Formula  Space group  observed  Method  Volume [Å³ per atom]
BaC₁₈H  P6̄  -  r2SCAN  10.0
CuZn2AlTe4  I-4  -  r2SCAN+rVV10  27.6
TlAgAlF₇  Imma  -  r2SCAN+rVV10  15.7
Ge2Te3  R-3m  -  r2SCAN+rVV10  27.6
Ba₂Pb  C2/m  -  HSE06  43.8
Sc₂HfC₂O  P3̄m1  -  r2SCAN  12.2
Ca9Sn3N2  P-3m1  -  r2SCAN  25.6
wurtzite MgS  -  MgS (Fm-3m): volume = 17.61 Å³/atom (diffraction)  r2SCAN  22.6
Te7S  P3221  -  r2SCAN+rVV10  33.5
W₃B₂  C2/m  -  r2SCAN  11.7
Mg₄Cd₂SeS₅  P3m1  -  r2SCAN  24.1
LiTiO(PO₄)  Pnma  volume = 10.67 Å³/atom (diffraction)  r2SCAN+rVV10  10.5